Simulation summary

DFT-PBEsol predicts that TaGeSi [P4/mmm] has a formation energy of -0.38 eV/atom.
DFT-PBEsol gives AlTiSi [P-62m] (in the unit cell of ScAlSi) a phonon-limited resistivity at 300 K of 113.7 μΩ cm.
MACE-MPA-0 (machine-learned potential) predicts that Cu3Ti [Pm-3m] has a lowest optical phonon at the zone centre (negative if imaginary) of 125.0 cm⁻¹.
In experiments on CuBS2 (I-42d), the optical gap is 3.61 eV (at an unstated temperature, by diffuse reflectance, on a powder). evGW0@r2SCAN predicts that CuBS2 [I-42d] (ε_biax = +1% in the (110) plane) has a calculated smallest direct gap of 2.545 eV.
PET-OMat-S (machine-learned potential) predicts that Pt2YCa [P4/mmm] has a formation energy of -1.08 eV/atom.
DFT-PBEsol gives VMo3Hf2C6 [P3m1] (in the unit cell of Hf2Ta3VC6) a calculated band gap of 0.00 eV.
In experiments on unstrained CdS (greenockite, P63mc), the band gap is 2.4 eV. DFT-HSE06 gives wurtzite CdS [P63mc] (ε_biax = +1% in the (11-20) plane) a calculated smallest direct gap of 2.067 eV.
DFT-r2SCAN gives Pt3Rh [Pmmm] a lattice constant a of 2.766 Å, a lattice constant b of 3.903 Å, a lattice constant c of 5.537 Å, a density of 19.12 g/cm³ and a mean distance to the nearest neighbour of 2.737 Å.
DFT-HSE06 predicts that TlLa2Te [Cmcm] has a density of states within about 0.2 eV of the Fermi level of 0.491 states/eV per atom.
DFT-PBEsol predicts that HfCu2Te3 [P21/m] (remark: without LO-TO splitting) has a highest zone-center phonon frequency of 211 cm-1.
PET-OMat-S (machine-learned potential) predicts that Ru2AlSi [Fm-3m] (-0.5% uniaxial strain along [110]) has a volume of 12.9 Å³/atom.
DFT-HSE06 gives Cu2CaSiSe2Te2 [C2] a calculated smallest direct gap of 2.142 eV.